Formula & Symmetry & Case & Method & Remark & Result & expt. \\
\hline
TeMoS6 & P4/mmm & at 4 GPa & GGA-PBEsol & doubtful & D(E) averaged from about 0.2 eV below to about 0.2 eV above E$_F$ 0.650 states/eV per atom & - \\
K$_2$MgH$_4$ (potassium magnesium hydride) & I4/mmm, tetragonal & ε$_{biax}$ = +2.4% in the (001) plane & SevenNet-0 (machine-learned potential) & - & volume 16.4 Å³ per atom & unstrained K2MgH4 (I4/mmm): volume = 15.82 Å³/atom (diffraction) \\
Sn2Ge3Si7 & P3m1 & - & SevenNet-0 (machine-learned potential) & without LO-TO splitting & highest optical phonon frequency at Γ 419 cm-1 & - \\
ordered Sc$_{0.5}$Al$_{0.5}$N & R$\bar{3}$m, rhombohedral & - & PET-OMAD-S+D3(BJ) (machine-learned potential) & - & volume 9.5 Å³ per atom & - \\
WPt$_2$S$_6$ (tungsten platinum sulfide) & - & two-dimensional (2D) nanosheet & GGA-PBEsol & - & mean NN distance 2.384 Å; separation of the outermost nuclei along the surface normal 2.956 Å; lattice constant a 5.786 Å; average Pt-site bond length (6 nearest neighbors) 2.466 Å & - \\
chalcopyrite AgInS$_2$ & - & ε$_{biax}$ = -3% in the (110) plane & r²SCAN & - & strain component in the direction normal to (110) 3.322 % & - \\
NaMoC3 & Pm-3m & - & PET-MAD-S 1.6 (machine-learned potential) & - & volume 13.4 Å³ per atom & - \\
ScNbSe$_2$Te$_2$ & P$\bar{6}$m2, hexagonal & - & vdW-DF-cx & - & D(E) averaged from about 0.2 eV below to about 0.2 eV above E$_F$ 0.992 states/eV per atom & - \\
Al$_3$As$_2$Sb & P3m1, trigonal & - & GGA-PBE & - & polycrystalline transverse sound velocity 3.037 km s⁻¹; Debye temperature from elastic constants 340.3 K & - \\
InSbOF5 & C2/m & +6.75% shear strain between [001] and [010] & GGA-PBEsol & - & average electron effective mass 0.39 m₀ & - \\
ordered Mg$_{0.25}$Cd$_{0.25}$Zn$_{0.5}$O & P3m1, trigonal & biaxially strained by +2% in the (11$\bar{2}$0) plane, cell otherwise fixed & GGA-PBEsol & - & average electron effective mass 0.15 m₀ & - \\
tetragonal MoB & - & ε$_{biax}$ = +1% in the (100) plane & GGA-PBEsol & - & D(E) averaged from about 0.2 eV below to about 0.2 eV above E$_F$ 0.338 states/eV per atom; E$_{strain}$ 3.966 meV/atom; average in-plane stress (tensile positive) 6.267 GPa & - \\
cubic SrRuO$_3$ & Pm$\bar{3}$m, cubic & - & vdW-DF-C09 & - & D(E) averaged from about 0.2 eV below to about 0.2 eV above E$_F$ 0.657 states/eV per atom; spin polarization near the Fermi level 10.12 %; largest atomic spin magnetic moment 0.874 μB; relative total energy (Imma phase taken as zero) 28.99 meV/atom & SrRuO3 (Pnma): ordered moment = 1.4 μB (for Ru, at a low temperature, by neutron diffraction, on a powder) \\
ordered Sn$_{0.1}$Si$_{0.4}$Ge$_{0.5}$ & I$\bar{4}$m2, tetragonal & +0.5% strain applied along the [110] axis & GFN1-xTB (tight binding) & - & volume 24.0 Å³ per atom & - \\
ordered HfS$_{0.25}$Se$_{1.5}$Te$_{0.25}$ & P3m1, trigonal & -3% strain applied along the [1$\bar{1}$00] axis & PBE+D3(BJ) & - & D(E) averaged from about 0.4 eV below to about 0.4 eV above E$_F$ 0.161 states/eV per atom; E$_{strain}$ 7.593 meV/atom; longitudinal stress in uniaxial tension (+) or compression (−) -3.343 GPa & - \\
TiHf$_2$NbO$_8$ (titanium hafnium niobium oxide) & P2, monoclinic & - & GGA-PBEsol & doubtful: the average over energy may be far from the value at the Fermi level itself, and can even change the other way & D(E) averaged from about 0.4 eV below to about 0.4 eV above E$_F$ 0.329 states/eV per atom; spin polarization near the Fermi level 52.49 % & - \\
TaW2ReS8 & P-6m2 & - & GGA-PBE & - & net spin moment 0.05 μB/atom & - \\
Ru$_3$IrO$_8$ (ruthenium iridium oxide) & C2/m, monoclinic & - & MACE-MPA-0 (machine-learned potential) & - & Hill shear modulus 78.33 GPa; Hill Young's modulus E$_H$ 211.9 GPa; Poisson's ratio from the Hill-averaged bulk and shear moduli 0.352; longitudinal wave speed c$_L$ in a polycrystal 6.619 km s⁻¹; polycrystalline transverse sound velocity 3.160 km s⁻¹; Debye temperature from elastic constants 475.8 K & - \\
Ag$_4$Cu$_3$Al$_3$ intermetallic & Amm2, orthorhombic & under an applied pressure of 10 GPa & PET-MAD-S 1.6 (machine-learned potential) & - & volume 13.7 Å³ per atom & - \\
K$_4$CdP$_2$ (potassium cadmium phosphide) & R$\bar{3}$m, rhombohedral & +3% strain applied along the [0001] axis & LDA & - & lattice constant a 5.480 Å; unit-cell parameter c 27.27 Å; density 2.323 g/cm3; mean NN distance 2.884 Å; minimum first-shell coordination distance d$_{min}$ of P 2.388 Å; d$_{max}$ from P to its first coordination shell 2.388 Å & unstrained K4CdP2 (R-3m): a = 5.681 Å (single crystal, single-crystal X-ray diffraction) \\
Bi$_2$S$_2$Te & I4/mmm, tetragonal & under an applied pressure of 2 GPa & GGA-PBEsol & - & lattice constant a 4.509 Å; unit-cell parameter c 12.71 Å; density 7.834 g/cm3; mean NN distance 2.883 Å; average Bi-site bond length (4 nearest neighbors) 2.701 Å & - \\
HfNb3N4 & P-6m2 & - & MACE-MPA-0 (machine-learned potential) & - & formation enthalpy -1.28 eV/atom & - \\
Zr$_2$TiGeO$_8$ & Cm, monoclinic & ε$_{biax}$ = +2% in the (100) plane & LDA & doubtful & harmonic average of the effective mass of holes over crystal directions 6.022 m₀ & - \\
orthorhombic ZnSiN2 & Pna21 & -3% uniaxial strain along [001] & GGA-PBEsol & - & average electron effective mass 0.34 m₀ & - \\
ordered In$_{0.5}$Ga$_{0.5}$P & Pmn2$_1$, orthorhombic & ε$_{biax}$ = -2.25% in the (001) plane & GGA-PBE & - & volume 22.9 Å³ per atom & - \\
ordered HfTe$_{0.5}$Se$_{0.5}$S & - & two-dimensional (2D) nanosheet, in-plane ε$_{xx}$ = ε$_{yy}$ = +1.5% & LDA & - & harmonic average of the effective mass of holes over crystal directions 0.205 m₀ & - \\
ordered Ta$_{2.5}$Nb$_{0.5}$CN$_2$ & Cm, monoclinic & -1.5% strain applied along the [001] axis & r²SCAN & - & volume 11.6 Å³ per atom & - \\
LaAg$_3$Si$_2$ (lanthanum silver silicide) & P6/mmm, hexagonal & - & GGA-PBEsol & - & volume 19.0 Å³ per atom & - \\
WS2 & P63/mmc & -2.4% biaxial strain in the (0001) plane & MACE-MPA-0+D3(BJ) (machine-learned potential) & - & E$_{strain}$ 22.80 meV/atom; average in-plane stress (tensile positive) -9.058 GPa & - \\
ordered Sn$_{0.5}$Ge$_{0.5}$ & I$\bar{4}$m2, tetragonal & +3.6% strain applied along the [110] axis & GFN1-xTB (tight binding) & - & volume 20.2 Å³ per atom & - \\
ordered Ga$_{0.5}$Al$_{0.5}$P$_{0.25}$As$_{0.75}$ & Cm, monoclinic & +2% strain applied along the [100] axis & GGA-PBE & - & harmonic average of the effective mass of holes over crystal directions 0.183 m₀ & - \\
Sr2Hg2CTe & P-6 & - & GGA-PBE & - & formation enthalpy -0.05 eV/atom & - \\